Compound & Symmetry & System & Method & Remark & Result & experimental value \\
\hline
layered perovskite Nd$_2$Ti$_2$O$_7$ & - & - & r2SCANh & of the electrons alone, at long wavelengths & refractive index 2.19; birefringence 0.0916 & - \\
beta-RuP$_4$ & - & - & revPBE & - & calculated band gap 1.06 eV & band gap 0.64 eV (h, triclinic, powder, 400 to 550 K, thermal gap, twice the resistivity activation energy, resistivity vs temperature) \\
Fe2P & P-62m & - & HSE06 & - & formation energy -0.26 eV/atom & formation enthalpy -160.3 kJ/mol (298 K, relative to white phosphorus) \\
Rb5Li6B11O22 & C2 & - & HSE06 & - & formation energy -2.42 eV/atom & - \\
rhombohedral Sb2Te3 & R-3m & - & optB88-vdW & - & bulk modulus 27 GPa & bulk modulus 44.8 GPa (single crystal) \\
CsSbSe$_2$ & P2$_1$/c & r2SCAN+rVV10 optimized structure & DD-r2SCANH with spin-orbit coupling & - & calculated band gap 2.29 eV & - \\
MgAl$_2$O$_4$ spinel & Fd-3m & - & revTPSS & without LO-TO splitting & highest zone-center phonon frequency 746 cm-1 & highest zone-centre phonon 768 cm⁻¹ (cubic spinel, single crystal, confocal Raman) \\
K$_3$Ta$_2$AsSe$_{11}$ & Cc & - & RPBE & it relaxed far from the starting structure & formation energy -0.69 eV/atom & - \\
cubic perovskite KMnF3 & Pm-3m & - & LDA & - & bulk modulus 83 GPa & bulk modulus 64 GPa (cubic perovskite, 298 K, Murnaghan equation of state fit, X-ray diffraction under pressure) \\
rock-salt BaS & Fm-3m & r2SCAN+rVV10 optimized structure & r2SCANh & - & calculated band gap 3.13 eV & band gap 3.8 eV (rock salt, indirect) \\
Li3N & P6/mmm & - & HSE06+D3 & - & calculated band gap 2.08 eV & band gap 2.2 eV (300 K) \\
Bi2MnTe4 & R-3m & - & optB88-vdW & - & elastic constant C33 38.4 GPa; elastic constant C44 20.2 GPa; elastic constant C66 20.6 GPa & - \\
spinel CoCr$_2$O$_4$ & - & - & PBE+D3 & D3 may have made this false & calculated least direct gap 0.57 eV & band gap 2.5 eV (single crystal, 10 K, optical conductivity onset from reflectivity) \\
Ni$_3$P (nickel phosphide) & I-4 & - & r2SCAN+D4 & - & isotropic shear modulus 65.7 GPa; isotropic Young's modulus 180 GPa; isotropic Poisson's ratio 0.367; elastic constant C11 292 GPa; elastic constant C12 197 GPa; elastic constant C13 185 GPa & - \\
CaI$_2$ (calcium iodide) & P-3m1 & - & vdW-DF2 & - & formation energy -1.74 eV/atom & formation enthalpy -533.5 kJ/mol, or -1.843 eV/atom (single crystal, 298 K) \\
corundum-type Mg$_4$Ta$_2$O$_9$ & - & - & r2SCAN+rVV10, corrected for spin-orbit coupling & - & formation energy -3.14 eV/atom & - \\